Compound; Space group; Case; Method; Remark; Result; lab value
trigonal CuScSe2; P3m1; -; LDA; doubtful: it relaxed to a cell whose proportions differ from the given one's by over 8%; V/N 21.6 A^3/atom; -
monoclinic Sr2SnPbO6; Cm; -; r²SCAN+rVV10; -; V/N 15.5 A^3/atom; -
tetragonal TiHfZr2; P4/mmm; -; PBEsol; -; "lowest q = 0 optical phonon frequency ν_opt (minus sign if imaginary) 97.14 cm-1; phonon-induced electrical resistivity parallel to the basal plane at room temperature 37.21 μΩ cm; e-ph resistivity at room temperature (I ∥ c) 38.56 μΩ cm; electron-phonon coupling parameter 1.322; conduction-electron mean free path at room temperature 1.743 nm"; -
rhombohedral KYS2; R-3m; -; HSE06; -; calculated energy gap 3.32 eV; KYS2 (R-3m): band gap 4.01 eV (doped, band edge in photoluminescence excitation)
Hf3Ge; Pm-3m; -; r²SCAN+rVV10; -; "D(E) averaged from about 0.2 eV below to about 0.2 eV above E_F 0.719 states/eV per atom; Fermi velocity averaged over the Fermi surface 4.116 10⁵ m/s"; -
B3 beryllium selenide; -; -; LAK; -; V/N 17.6 A^3/atom; -
monoclinic BaSrPb4Te6; C2/m; -; PBEsol; -; calculated energy gap 1.22 eV; -
Ag2HgGeS3Te; Cm; +3% biaxial strain in the (001) plane, other dimensions held; r²SCAN0; doubtful; calculated energy gap 1.63 eV; -
rhombohedral Cr3N2; R-3m; uniaxial strain ε = -0.8% along [1-100]; LDA; -; D(E) averaged from about 0.2 eV below to about 0.2 eV above E_F 0.772 states/eV per atom; -
trigonal NaLiBe2Sb2; P-3m1; uniaxial strain ε = +1.2% along [11-20]; PET-OMAD-S (machine-learned potential); -; lowest q = 0 optical phonon frequency ν_opt (minus sign if imaginary) 51.58 cm-1; -
Be2CuGaSe4; I-42m; -; MACE-MPA-0+D3(BJ) (machine-learned potential); -; V/N 19.2 A^3/atom; -
orthorhombic Sr2PbGeO4; Pmm2; -; MACE-MPA-0 (machine-learned potential); doubtful: it relaxed to a cell whose proportions differ from the given one's by over 8%; formation enthalpy -2.11 eV per atom; -
monoclinic TaWV2C4; P2/m; -; optB88-vdW; -; formation enthalpy -0.39 eV per atom; -
tetragonal ZrSe; P4/nmm; -; r²SCAN; -; "a-axis lattice constant 3.653 Å; cell parameter along the c axis 6.259 Å; theoretical density 6.767 g/cm^3; mean NN distance 2.743 Å; Se–neighbour distance averaged over the 6 closest atoms 2.872 Å"; -
rhombohedral Ga5N3As2; R3m; +2% equibiaxial strain in (10-10), other strain components zero; r²SCAN; -; "mean NN distance 2.087 Å; shortest N–neighbor distance in the first coordination shell 1.951 Å; largest N–ligand distance in the first coordination shell 2.138 Å"; -
CoNiCu2; I-4m2; -; MS-B86bl; -; "D(E) averaged from about 0.2 eV below to about 0.2 eV above E_F 1.210 states/eV per atom; Fermi velocity averaged over the Fermi surface 2.286 10⁵ m/s; spin polarization ratio near the Fermi energy -74.60 %; maximum atom-resolved spin moment 1.884 μB"; -
trigonal Zr3TiIn2C2; P3m1; -; PBEsol; -; calculated energy gap 0.00 eV; -
Ta2CrMn; P4/mmm; -; PBEsol; -; V/N 14.1 A^3/atom; -
orthorhombic Cs2P2S5O; Imm2; -; PBEsol; -; formation enthalpy -0.99 eV per atom; -
rhombohedral Ta4W; R-3m; -; PBEsol; -; V/N 17.2 A^3/atom; -
Cu2SnTe3; Imm2; -1.6% biaxial strain in the (001) plane; r²SCAN; -; "largest Te–ligand distance in the first coordination shell 2.855 Å; strain along the (001) plane normal 1.875 %"; -
Ti4TaIr3; I4/mmm; -; PET-OMat-S (machine-learned potential); -; incompressibility 199 GPa; -
trigonal CsK2F3; P-3m1; -; LDA; doubtful; hole effective mass m_h* harmonically averaged over directions 3.673 m_0; -
triclinic In5GaAl2O12; P1; +1% equibiaxial strain in (100); PBEsol; -; "elastic strain energy 1.716 meV per atom; ⟨σ_∥⟩ (tension positive) 2.361 GPa"; -
monoclinic IrClBr3; Cc; -; r²SCAN+D3(BJ); -; lowest q = 0 optical phonon frequency ν_opt (minus sign if imaginary) 42.01 cm-1; -
rhombohedral GaAlB2N4; R3m; +1% equibiaxial strain in (0001); PET-OMAD-S (machine-learned potential); -; "orientation-averaged phonon thermal conductivity at room temperature 22.45 W/(m·K); lattice thermal conductivity perpendicular to the c axis at room temperature 26.55 W/(m·K); direction-averaged lattice contribution to the thermal conductivity at room temperature with every element isotopically pure 23.04 W/(m·K)"; -
orthorhombic Y3Au3Ag3AlGa2; Imm2; -; PET-OMat-S (machine-learned potential); doubtful: the cell and its end members may not have kept one structure; E_mix (ref. YAuAgAl and YAuAgGa, both F-43m) -6.332 meV per atom; -
tetragonal SrNiSi; P4/nmm; +1% equibiaxial strain in (001); HISS; -; calculated energy gap 0.00 eV; -
orthorhombic Ga5PAs2Sb2; Imm2; -; r²SCAN+D4; -; calculated lowest direct bandgap 0.564 eV; -
trigonal Ba2Au; P-3m1; -; optB86b-vdW; -; V/N 47.4 A^3/atom; -
orthorhombic Rb2K3AuO2Te; Pmm2; -; SevenNet-0 (machine-learned potential); -; lowest q = 0 optical phonon frequency ν_opt (minus sign if imaginary) 41.38 cm-1; -
wurtzite zinc telluride; -; +3.6% [1-100]/[11-20] shear strain; DD-r²SCANH; -; calculated energy gap 2.37 eV; ZnTe (P63mc): band gap 2.3 eV (nanostructure, micro-photoluminescence of single nanowires at room temperature)